DFT results

- C2 Hf1 Si1 in Pmm2: optB88-vdW D(E) averaged from about 0.2 eV below to about 0.2 eV above E$_{F}$ 0.370 states/eV per atom, average electron speed at the Fermi level 5.833 10⁵ m/s
- C$_{4}$H$_{10}$N$_{2}$S$_{4}$ in P2$_{1}$/c: r2SCAN meta-GGA (remark: doubtful) directionally averaged hole effective mass (harmonic mean) 1.322 m_e
- Ag1 Cr4 S8 Zn1 in F$\bar{4}$3m: DFT (PBEsol) compression modulus 98 GPa
- C$_{2}$H$_{6}$Cd in P2$_{1}$/c, at 4 GPa: r2SCAN+D3(BJ) volume per atom 8.1 Å³ per atom [experiment: C2H6Cd (P21/c) at ambient pressure: volume = 11.16 Å³/atom (150 K, diffraction)]
- L12 Fe$_{3}$Ga in Pm$\bar{3}$m, ε = +2% along [110], all other strain components zero: HSE06 hybrid DFT calculated bandgap energy 0.00 eV
- wurtzite-derived Mg$_{2}$PN$_{3}$, -2.4% (100) biaxial strain: MACE-MPA-0 (machine-learned potential) ΔE vs. the undeformed cell 10.60 meV/atom, avg. in-plane stress (+ = tension) -6.424 GPa
- Mo1 Pt1 Ta2 in P4/mmm: r2SCAN meta-GGA formation energy from the elements -0.40 eV/atom
- EuCd2P2 in P-3m1: DFT (PBEsol) volume per atom 22.0 Å³ per atom
- In2 Sn7 in P$\bar{3}$1m, +1% (0001) biaxial strain: r2SCAN meta-GGA D(E) averaged from about 0.2 eV below to about 0.2 eV above E$_{F}$ 0.432 states/eV per atom, avg. in-plane stress (+ = tension) 0.912 GPa
- MnCu3Te4 in P-43m: HSE06 hybrid DFT magnetic moment per atom 0.33 Bohr magnetons per atom
- Pb2 Sr1 Te3 in P$\bar{3}$m1: PET-OMAD-S (machine-learned potential) formation energy from the elements -0.81 eV/atom
- Co$_{2}$B (dicobalt boride) in I4/mcm: HSE06 hybrid DFT magnetic moment per atom 0.98 Bohr magnetons per atom [experiment: saturation moment per atom = 0.507 μB (printed per 3d atom)]
- Chevrel-phase Mo$_{3}$Te$_{4}$, +1.6% (11$\bar{2}$0) biaxial strain: PET-MAD-S 1.6 (machine-learned potential) ΔE vs. the undeformed cell 2.075 meV/atom, avg. in-plane stress (+ = tension) 0.773 GPa
- Be4 Bi3 Na1 in R$\bar{3}$m: r2SCAN meta-GGA calculated bandgap energy 0.00 eV
- Rh12 Ti1 V3 in Im$\bar{3}$m: PET-MAD-S 1.6 (machine-learned potential) volume per atom 13.5 Å³ per atom
- Au1 Hf1 Ni2 Zr1 in Cmmm, -1% (001) biaxial strain: BEEF-vdW volume per atom 16.4 Å³ per atom
- As1 Ni5 Tl1 in P4/mmm: PET-OMat-S (machine-learned potential) volume per atom 13.5 Å³ per atom
- Au6 Cd1 In1 Sc8 in C2/m: DFT (PBEsol) volume per atom 19.5 Å³ per atom
- In1 N2 Sc1 in P$\bar{3}$m1, P$\bar{3}$m1 ordering, 25% unlike pairs: revM06 calculated bandgap energy 3.17 eV
- AlInCr2O8 in P-3m1: DFT (PBEsol) (remark: doubtful) CBM effective mass 1.60 m_e
- C1 Cd1 Cs1 F1 O3 in P$\bar{6}$m2: r2SCAN+D4 volume per atom 15.7 Å³ per atom
- Ag1 La4 S7 in C2/m, +2.4% (010) biaxial strain: PET-OMat-S (machine-learned potential) ΔE vs. the undeformed cell 7.898 meV/atom, avg. in-plane stress (+ = tension) 2.003 GPa
- Nb15Al in Pm-3m: MACE-MPA-0 (machine-learned potential) compression modulus 164 GPa
- AgGaTe$_{2}$ (silver gallium telluride) in P$\bar{4}$m2: HSE06 hybrid DFT calculated bandgap energy 0.53 eV [experiment: AgGaTe2 (chalcopyrite, I-42d): band gap = 1.32 eV (300 K)]
- Ge1 Pd1 S1 in Pca2$_{1}$: optPBE-vdW volume per atom 17.9 Å³ per atom
- hcp Ru in P63/mmc: r2SCAN meta-GGA transverse elastic wave velocity in the polycrystal 4.092 km/s, θ$_{D}$ from elastic constants 567.1 K [experiment: transverse speed of sound = 3.93 km/s (single crystal, 295 K), Debye temperature = 600 K (0 K)]
- C$_{2}$H$_{6}$Se$_{6}$ in P2$_{1}$/c: r2SCAN+D3(BJ)-ATM calculated bandgap energy 0.62 eV
- Mg2MoInO6 in R3: r2SCAN meta-GGA a-axis length 5.221 Å, c 14.08 Å, crystal density 5.327 g/cm³, average nearest-neighbour interatomic distance 1.989 Å, smallest first-neighbour distance of magnesium 2.005 Å, longest Mg bond length in the first coordination shell 2.192 Å
- Co1 Mo1 Si1 in Pnma: LAK (remark: doubtful: it includes the strain energy of another functional's geometry) formation energy from the elements -0.28 eV/atom
- Cd3PbTe4 in Pm-3m: rSCAN D(E) averaged from about 0.2 eV below to about 0.2 eV above E$_{F}$ 0.218 states/eV per atom
- Ti2Ni4AlGa in P4/mmm: PET-OMat-S (machine-learned potential) frequency of the lowest Γ-point optical mode (negative values denote imaginary frequencies) 96.66 1/cm
- O1 Y5 in R$\bar{3}$m: optPBE-vdW volume per atom 26.4 Å³ per atom